Simulation summary

- tetragonal ZnCdTe2 (space group P-4m2), (001)-plane biaxial strain: +1.2%: PET-OMat-S (machine-learned potential) mean atomic volume 33.1 Å³ per atom
- InGaN2 (space group R3m), -1.2% biaxial strain in the (0001) plane: GFN1-xTB (tight binding) mean atomic volume 14.7 Å³ per atom
- CsCl-type AgMg: r2SCAN mean atomic volume 18.0 Å³ per atom [lab value: volume 17.64 Å³/atom (diffraction)]
- rhombohedral Pb6PAs3 (space group R-3m), (0001)-plane biaxial strain: +1%: PBEsol mean atomic volume 32.4 Å³ per atom
- rhombohedral CaMn4O8 (space group R-3m): PET-OMat-S (machine-learned potential) mean atomic volume 13.4 Å³ per atom
- orthorhombic TiMoN (space group Imma): PBEsol mean atomic volume 11.8 Å³ per atom
- CuPt-ordered In2PAs (space group R3m), +2% biaxial strain in the (0001) plane: PBEsol mean atomic volume 27.4 Å³ per atom
- Cd2Zn3S3Te2 (space group R3m): CHGNet 0.3.0+D3(BJ) (machine-learned potential) mean atomic volume 24.9 Å³ per atom
- delta′-NbN (space group P63/mmc): PBEsol mean atomic volume 10.5 Å³ per atom [lab value: volume 10.55 Å³/atom (diffraction)]
- MnCoPd3Ni3 (space group P-4m2), +1% biaxial strain in the (001) plane: PET-OMat-S (machine-learned potential) mean atomic volume 13.1 Å³ per atom
- orthorhombic CoCuAl2 (space group Cmme): EAM (force field) (remark: doubtful: it relaxed to a cell whose proportions differ from the given one's by over 8%) mean atomic volume 14.2 Å³ per atom
- CrB-type yttrium monosilicide: PET-MAD-S 1.6 (machine-learned potential) mean atomic volume 21.7 Å³ per atom
- Ruddlesden-Popper Sr2MoO4: PET-OMat-S (machine-learned potential) mean atomic volume 14.9 Å³ per atom
- hexagonal PBr3 (phosphorus(III) bromide) (space group P63), (0001)-plane biaxial strain: -1%: PET-OMat-S+D3(BJ) (machine-learned potential) mean atomic volume 33.1 Å³ per atom
- tetragonal AgAuRe2O8 (space group I-4): PBEsol mean atomic volume 13.5 Å³ per atom
- Si2CGe (space group Pmn21), -0.75% biaxial strain in the (001) plane: GFN1-xTB (tight binding) mean atomic volume 16.0 Å³ per atom